1. NdNiGa4 (Cmcm), (010) surface: r²SCAN (remark: on (010), S next to Nd, H to Ga and Nd) H₂S dissociation barrier relative to the adsorbed molecule at the r2SCAN level 0.25 eV, r2SCAN energy of H₂S fragments coadsorbed on neighboring sites -1.45 eV, H₂S dissociation TS energy (r2SCAN) -0.581 eV
2. K₄MgF₆ (potassium magnesium fluoride) (R3̄c): r2SCAN+rVV10 B_0 40 GPa
3. intermetallic LiAu₃Ga (P2₁/m): r²SCAN cell volume per atom 16.0 Å³ per atom
4. Y2Pd5Ga5 (Pmmm), (011) surface: r²SCAN specific surface energy 1.27 J/m²
5. AsSe₂ (C2): r²SCAN cell volume per atom 28.9 Å³ per atom
6. LiGe₃P₃ (Pmc2₁): r²SCAN modulus of rigidity (G) 24 GPa, Young's modulus 59 GPa
7. Cu₂SiSe₂S (Imm2): r2SCAN+rVV10 modulus of rigidity (G) 31 GPa, Young's modulus 82 GPa
8. palladium monotelluride (P4₂/m): r²SCAN net magnetic moment μ 0.00 Bohr magnetons per atom
9. γ-barium aluminum pentafluoride: r²SCAN modulus of rigidity (G) 25 GPa, Young's modulus 65 GPa
10. MnFeCo₂P₂ (manganese iron cobalt phosphide) (Pmc2₁): r²SCAN maximum magnetic moment on an individual atom 3.23 μB, magnetization 0.90 T, absolute spin polarisation at the Fermi level 31 %, E(lowest non-FM order) − E(FM) 29 meV per magnetic atom
11. LaTaON2 (Fmmm): HSE06 theoretical minimum vertical gap between the valence and conduction bands 1.67 eV, theoretical E_g (with SOC) 1.60 eV; vs lab value: LaTaON2 (alloy, Imma): band gap = 2.0 eV (optical measurement); LaTaON2 (perovskite): optical gap = 2.0 eV (powder, 298 K, diffuse reflectance onset)
12. NdPdAs (neodymium palladium arsenide) (P6₃/mmc): r²SCAN (remark: 4f moments left out) net magnetic moment μ 0.00 Bohr magnetons per atom